orthorhombic perovskite NbKO3 (started as Amm2) was studied in PBEsol, where its energy per atom referenced to the P4mm structure equals -2.01 meV atom⁻¹. double perovskite NbYBa2O6 was studied in PBE (remark: without LO-TO splitting), where its highest Γ-point phonon frequency equals 778 cm⁻¹. Experimentally, NbYBa2O6 (Fm-3m) has a highest zone-centre phonon of 806 cm⁻¹ (powder, Raman). monoclinic ordered Ge1.5Si1.5N4 (Cc) (+1.2% biaxial strain in the (001) plane) was studied in PBE, where its longest N bond length in the first coordination shell equals 1.891 Å and its lattice strain Δd/d0 of the (001) planes equals -0.672 %. Within PBEsol, rhombohedral TiMg2SiO6 (R3) (-1.2% uniaxial strain along [11-20]) is found to have an a-axis length of 4.958 Å, a cell parameter along the c axis of 13.13 Å, a crystal density of 3.963 g cm⁻³, a mean nearest-neighbour distance of 1.850 Å, a min. Si–1NN distance of 1.745 Å and a longest Si bond length in the first coordination shell of 1.894 Å. orthorhombic Na2Ag2Cl3Br (Pmm2) (+1.6% biaxial strain in the (001) plane) was studied in PET-OMAD-S (machine-learned potential), where its strain energy per atom equals 1.832 meV atom⁻¹ and its avg. in-plane stress (+ = tension) equals 0.825 GPa. hexagonal ScY (P-6m2) (+1.2% biaxial strain in the (0001) plane) was studied in SCAN (remark: doubtful), where its ⟨vF⟩ equals 2.468 10⁵ m/s. orthorhombic ZnCuSe2 (Pmc2_1) was studied in SevenNet-l3i5 (machine-learned potential) (remark: without LO-TO splitting), where its highest Γ-point phonon frequency equals 203 cm⁻¹. Within PBE+D3(BJ), trigonal Bi2Mg2Ca (P-3m1) is found to have a hole effective mass mh* harmonically averaged over directions of 0.109 m0. When it is measured, the hole mass is 0.46 m_e (single crystal, density-of-states mass from room-temperature Seebeck and Hall data).